Task: estimate the r2SCAN+SOC result for cubic ordered BaMg0.75Cd0.25 [Im-3m].
Answer: calculated E_gap 0.00 eV

Task: estimate the DFT (PBEsol) result for AgCuCdSnSe2S2 [P-4] (2 + 2 superlattice).
Answer: calculated E_gap 0.00 eV

Q: What does MVS give for ZrPd2Zn [P63/mmc]?
A: The calculated E_gap is 0.00 eV.

Task: estimate the DFT (r2SCAN) result for triclinic Ba2Cu2La2S3Se3 [P-1] (superlattice with a 2 + 2 repeat).
Answer: calculated E_gap 1.04 eV

Q: What does MS-B86bl give for tetragonal Co3MoTi4 [P4/mmm]?
A: The calculated E_gap is 0.00 eV.

Task: estimate the DFT (r2SCAN) result for tetragonal CoMn2RhZn4 [P4/mmm] (superlattice with a 2 + 2 repeat).
Answer: calculated E_gap 0.00 eV

Task: estimate the DFT (PBEsol) result for rhombohedral Cd2Ga2O5 [R3m].
Answer: calculated E_gap 0.00 eV

Task: estimate the LAK result for Fe2CoAl4 [I4/mmm].
Answer: calculated E_gap 0.00 eV

As measured, LaLuO3 (Pnma) has an optical gap of 5.6 eV (at an unstated temperature, on a single crystal).
Q: What does DFT (PBEsol) give for LaLuO3 [P2/m] (1 + 1 superlattice)?
A: The calculated E_gap is 3.31 eV.

Q: What does DFT (PBEsol) give for hexagonal PSnTi2 [P63/mmc]?
A: The calculated E_gap is 0.00 eV.

Task: estimate the optB86b-vdW result for Cr2Ru2Fe2InGa [P-4m2] (1 + 1 superlattice).
Answer: calculated E_gap 0.00 eV

Task: estimate the hybrid DFT (HSE06) result for orthorhombic AlAuSn [Pmmn] (superlattice with a 2 + 2 repeat).
Answer: calculated E_gap 0.00 eV